| Formula | Space group | Case | Functional | Calculated band gap [eV] | experiment |
|---|---|---|---|---|---|
| zinc-blende ZnSe | F-43m | at 2 GPa | GW (G₀W₀@PBEsol) | 2.48 | ZnSe (zincblende, F-43m) at ambient pressure: band gap = 2.82 eV (direct) |
| AlAs | - | +0.75% uniaxial strain along [111] | PBEsol | 1.31 | unstrained AlAs (F-43m): band gap = 2.2 eV (0 K) |
| GaP | - | at 1.5 GPa | r²SCAN | 1.89 | GaP (zinc blende, F-43m) at ambient pressure: band gap = 2.26 eV (indirect) |
| LiCuGa2Te4 | I-4 | - | r²SCAN | 1.23 | - |
| fluorite CdF2 | Fm-3m | on the lattice of HgF2 | GW (G₀W₀@PBE) | 4.99 | unstrained CdF2 (Fm-3m): band gap = 8.0 eV (approximate value) |
| ZnO | - | -0.8% biaxial strain in the (0001) plane | HSE06@PBE | 2.58 | unstrained ZnO (wurtzite, P63mc): band gap = 3.4 eV (300 K) |
| YScGaN3 | P3m1 | on the lattice of YScInN3 | LAK | 1.54 | - |
| AlBAs2 | P-4m2 | at 4 GPa | HSE06@PBE | 1.23 | - |
| MgMoN2 | P63/mmc | +2% biaxial strain in the (0001) plane | HSE06@PBE | 0.94 | - |
| BaAlSiH | P3m1 | - | LDA | 0.57 | - |
| ordered Zn0.25Cd0.75O | Pm-3m, #221 | - | LDA | 0.00 | Zn0.25Cd0.75O (alloy, Fm-3m): optical gap = 2.8 eV |
| ZrNbC2 | P-3m1 | - | PBEsol | 0.00 | - |